Calculated properties

compound  symmetry  case  theory  θ_D from the mean sound velocity [K]  experiment
Al₅P₂As₂Sb  Imm2  -  SevenNet-l3i5+D3(BJ) (machine-learned potential)  352.8  -
ordered Sn₀.₃₇₅Si₀.₆₂₅  Pmm2  -  PBEsol  337.2  -
L12 Fe₃Ni  -  -  PBEsol  503.7  -
alpha-PbO2-type magnesium difluoride  -  -  CHGNet 0.3.0 (machine-learned potential)  531.2  MgF2 (P42/mnm): Debye temperature 626 K (single crystal, 173 K, from elastic constants)
In₃PAs₂  Imm2  -  PBEsol  253.8  -
PbS  P63/mmc  -  MACE-MPA-0 (machine-learned potential)  190.5  PbS (rock salt, Fm-3m): Debye temperature 229 K (300 K)
Mg₂Zn₂S₃Se  P3m1  -  PBEsol  312.7  -
2H-metallic silver  -  -  MACE-MPA-0 (machine-learned potential)  212.3  Ag (phase not stated): Debye temperature 220 K (103.14 K, calorimetric, from Debye function at the stated temperature, heat capacity)
TaZrC₂  R3̄m  at the lattice parameters of TaNbC₂  PBEsol  687.2  -
GaScO₃  R3̄c  -  r2SCAN  591.4  -
Ge₅Si₇  P3m1  -  r2SCAN  496.4  -
RhRuZn2  Fm-3m  -  PBE  344.0  -
SnGe4Si7  Cm  -  PET-MAD-S 1.6 (machine-learned potential)  406.0  -
B1 scandium monoantimonide  -  -  PBE  284.6  -
Si3GeSn2  Imm2  -  GFN1-xTB (tight binding)  272.2  -
Tl₂As₂TiS₆  P3̄  -  PBE  193.8  -
NbTiN₂  P4/mmm  -  r2SCAN  747.5  -
BAlNP  Pmc2₁  -  PBEsol  783.5  -
ZnHfO₃  R3c  -  PBEsol  452.2  -
WMo₂N₃  P6₃/mmc  -  SevenNet-0 (machine-learned potential)  523.6  -
LiPtCu  Imma  -  PBEsol  328.0  -
dicalcium germanate  P2₁/c  -  PBEsol  425.2  -
Pb₃SnSe₄  Cmmm  -  r2SCAN  214.8  -
Ga5AlPAs5  Pm  -  PET-OMat-S (machine-learned potential)  339.8  -
spinel trizirconium tetranitride  -  -  PBEsol  533.8  -
Sn₄GeSi₇  Cm  -  PET-OMat-S (machine-learned potential)  327.1  -
tungstia  Pm3̄m  -  r2SCAN  610.4  WO3 (phase not stated): Debye temperature 380 K (1 to 55 K, calorimetric, heat capacity)
nickel  -  -  PBEsol  515.4  Debye temperature 450 K (fcc)
Y₂InN₃  Immm  -  PBE  514.9  -
ordered Sn₀.₁Si₀.₄Ge₀.₅  Cm  -  SevenNet-l3i5 (machine-learned potential)  323.3  -
ordered Ge₀.₃Si₀.₇  R3m  -  PET-OMAD-S (machine-learned potential)  451.1  -
TaRu₂Al  P4/mmm  -  r2SCAN  460.8  -